Computed values

Compound, Space group, Theory, E_form [eV/atom], experimental value
orthorhombic BaFe2N2, Ibam, r2SCAN, -0.44, -
hexagonal Sc3Zr3CoBi2, P-62m, LDA, -0.48, -
monoclinic K2SnBr6, -, r2SCAN+rVV10, -1.33, "formation enthalpy -1214 kJ/mol (at 298 K, by solution calorimetry)"
rhombohedral Li7BaCa, R-3m, r2SCAN, 0.00, -